First-principles data

HfSiO4 (P-3m1)
functional: LAK
average volume per atom: 22 Å3/atom
observed: HfSiO4 (I41/amd): volume 10.73 Å³/atom (diffraction)

rock-salt LaS (Fm-3m)
functional: GGA-PBE
average volume per atom: 25 Å3/atom
observed: volume 25.08 Å³/atom (diffraction)

Ag5FBr4 (I4/mmm, #139), pressurized to 6 GPa
functional: r²SCAN
average volume per atom: 21 Å3/atom

aluminum oxide (Al2O3) (R3m, #160)
functional: rigid-ion Morse (force field)
average volume per atom: 9 Å3/atom
observed: Al2O3 (R-3c): volume 8.48 Å³/atom (diffraction)

GeSi3O8 (Immm, #71), under biaxial strain of +0.75% in the (001) plane
functional: rigid-ion Morse (force field)
average volume per atom: 9 Å3/atom

WMo3S6Se2 (Cm, #8), pressurized to 6 GPa
functional: r2SCAN+D3(BJ)
average volume per atom: 17 Å3/atom

intermetallic VMnCoGa (P-43m, #215)
functional: GGA-PBE
average volume per atom: 12 Å3/atom

NiAs-type PtSn, -1.5% axial strain in the [0001] direction
functional: PET-MAD-S 1.6 (machine-learned potential)
average volume per atom: 20 Å3/atom
observed: unstrained PtSn (P63/mmc): volume 19.78 Å³/atom (diffraction)

HfSeTe (P3m1, #156), +2% axial strain in the [11-20] direction
functional: PBE+D3(BJ)
average volume per atom: 27 Å3/atom

palladium nickel silicide (PdNiSi2) (P21/m, #11), under biaxial strain of -0.75% in the (001) plane
functional: GGA-PBE
average volume per atom: 14 Å3/atom

intermetallic NiAgAl3 (P3m1, #156), under biaxial strain of +2.4% in the (0001) plane
functional: GGA-PBE
average volume per atom: 17 Å3/atom

thortveitite-type In2Si2O7
functional: PET-OMat-S+D3(BJ) (machine-learned potential)
average volume per atom: 12 Å3/atom
observed: volume 11.89 Å³/atom (300 K, diffraction)

vanadium platinum telluride (VPtTe4) (P2/m, #10), pressurized to 8 GPa
functional: GGA-PBEsol
average volume per atom: 22 Å3/atom

Na2Bi2O3Se (Imm2, #44)
functional: GGA-PBE
average volume per atom: 22 Å3/atom

intermetallic TaCuAl (Amm2, #38), pressurized to 4 GPa
functional: PET-OMAD-S (machine-learned potential)
average volume per atom: 14 Å3/atom

Zn2SSe (P-4m2)
functional: WC
average volume per atom: 21 Å3/atom

scandium zinc indium oxide (ScZnInO4) (R3m, #160), under biaxial strain of +1.5% in the (0001) plane
functional: PET-OMat-S (machine-learned potential)
average volume per atom: 13 Å3/atom

calcium cadmium phosphide (CaCd2P2) (P-3m1, #164)
functional: MACE-MPA-0 (machine-learned potential)
average volume per atom: 23 Å3/atom
observed: volume 22.28 Å³/atom (diffraction)

SiC (P-6m2, #187)
functional: PBE+D3(BJ)
average volume per atom: 9 Å3/atom
observed: SiC (R3m): volume 10.34 Å³/atom (diffraction)

ZrSi2N4 (R3m)
functional: GGA-PBEsol
average volume per atom: 10 Å3/atom

Zn3SSeTe (P3m1, #156), under biaxial strain of +0.75% in the (0001) plane
functional: PBE+D3(BJ)
average volume per atom: 23 Å3/atom

Ge2SbAsTe5 (P3m1, #156), under biaxial strain of +0.75% in the (0001) plane
functional: rev-vdW-DF2
average volume per atom: 29 Å3/atom

hafnium zirconium niobium nitride (HfZrNbN3) (P3m1, #156)
functional: GGA-PBE
average volume per atom: 12 Å3/atom

intermetallic NiCu5 (P-3m1, #164)
functional: EAM (force field)
average volume per atom: 12 Å3/atom